With GFN1-xTB (tight binding), we obtain for Sn3Ge7 in R3m, rhombohedral (under biaxial strain of +0.75% in the (0001) plane) a strain-induced change in total energy of 0.953 meV per atom and a mean biaxial stress (tension positive) of 0.718 GPa.
With PBE, we obtain for GaAlSb2 in C2/m, monoclinic (under biaxial strain of -2% in the (001) plane) a V/N of 23.2 Å^3/atom.
With PET-OMat-S (machine-learned potential), we obtain for B2 CoFe in Pm-3m, cubic a V/N of 11.5 Å^3/atom. Experimentally, CoFe (Pm-3m) has a volume of 11.66 Å³/atom (diffraction).
Calculations on HfZr in P-6m2 (at 4.5 GPa) with PBEsol yield a volumetric change of -3.884 %.
With r2SCAN, we obtain for RbSnI3 in Pm-3m a V/N of 48.2 Å^3/atom. In the lab, RbSnI3 (Pnma) shows a volume of 41.84 Å³/atom (diffraction).
Calculations on Hg2BeS2Se in I-4m2 with PET-OMAD-S (machine-learned potential) yield a formation energy of -0.40 eV atom⁻¹.
With PBE, we obtain for an isolated sheet of V2MoO8 (+1% uniaxial strain along the shortest lattice vector, other dimensions fixed) (remark: doubtful) an E_vac − E_VBM of 8.38 eV.
Calculations on hematite (iron sesquioxide) (under biaxial strain of +1.5% in the (0001) plane) with rSCAN (remark: doubtful: the run may have ended in a false, metastable or unconverged electronic or spin state) yield a largest local spin magnetic moment μ_spin of 4.003 Bohr magnetons. When unstrained Fe2O3 (α, R-3c) is measured, the ordered moment is 4.9 μB (for Fe, 4.2 K).
With PBEsol, we obtain for CoPdSi2 in P21, monoclinic (under uniaxial strain of -1.5% in the [010] direction) a mean density of states in a window of roughly ±0.2 eV centred on EF of 0.414 states/eV per atom, a strain-induced change in total energy of 1.459 meV per atom and a σ (uniaxial, tension positive) of -2.549 GPa.
With mBJ, we obtain for Cd4SeTe3 in Cm, monoclinic (under biaxial strain of -1.2% in the (100) plane) a directional harmonic mean hole mass ⟨1/mh*⟩⁻¹ of 0.368 m_e.
With LAK, we obtain for TlFeO3 in R-3c, rhombohedral (moments aligned ferromagnetically) (remark: doubtful: it includes the strain energy of another functional's geometry) a formation energy of -1.20 eV atom⁻¹.
With PBEsol, we obtain for an isolated sheet of niobium ditelluride (NbTe2) a mean density of states in a window of roughly ±0.2 eV centred on EF of 0.732 states/eV per atom and an average in-plane Young's modulus of the sheet of 60.77 N/m.
With PBEsol, we obtain for TaNi3Cu3Ga in Pmmm, orthorhombic (at 12 GPa) a largest Ta–ligand distance in the first coordination shell of 2.616 Å and a volumetric change of -5.285 %.
With PBE, we obtain for Co3NiSi4 in R3, rhombohedral (under uniaxial strain of -3% in the [1-100] direction) a V/N of 10.8 Å^3/atom.
With r2SCAN, we obtain for Ga6AlSb7 in Imm2 a lattice parameter a of 4.347 Å, a cell parameter along the b axis of 30.40 Å, a c lattice constant of 6.134 Å, a ρ of 5.316 g/cm^3, an average nearest-neighbor distance ⟨dNN⟩ of 2.656 Å and a distance from aluminum to the closest atom in its first coordination shell of 2.667 Å.
Calculations on Ba2InPO6 in P4/mmm, tetragonal with PET-OMAD-S (machine-learned potential) yield a V/N of 13.1 Å^3/atom.
Calculations on potassium chloride (KCl) with PBE yield a V/N of 32.5 Å^3/atom. As measured, KCl (Fm-3m) has a volume of 31.15 Å³/atom (diffraction).
Calculations on AgAl in P-6m2 with LDA yield a mean density of states in a window of roughly ±0.2 eV centred on EF of 0.236 states/eV per atom and an average Fermi velocity of 9.869 10⁵ m/s.
Calculations on W5Mo in Cmmm (-2% uniaxial strain along [100]) with EAM (force field) yield a strain-induced change in total energy of 8.050 meV per atom and a σ (uniaxial, tension positive) of -8.079 GPa.
Calculations on Sc2InGaO6 in R3, rhombohedral (under uniaxial strain of -1.2% in the [11-20] direction) with PBEsol yield a me* of 0.38 m_e.
Calculations on RuAg in P4/mmm, tetragonal with SevenNet-0 (machine-learned potential) yield a V/N of 15.6 Å^3/atom.
With TPSS, we obtain for Ag6BiSbSe6 in R3, rhombohedral a me* of 0.38 m_e.
With PBE, we obtain for MoSi7C8 in R3m, rhombohedral (at 2 GPa) a lattice parameter a of 3.092 Å, a c lattice constant of 62.07 Å, a ρ of 3.768 g/cm^3, an average nearest-neighbor distance ⟨dNN⟩ of 1.897 Å, a distance from silicon to the closest atom in its first coordination shell of 1.886 Å and a largest Si–ligand distance in the first coordination shell of 1.910 Å.
Calculations on CdHF in F-43m, cubic with PBEsol (remark: without LO-TO splitting) yield a highest-frequency Γ mode without LO–TO splitting of 557 1/cm.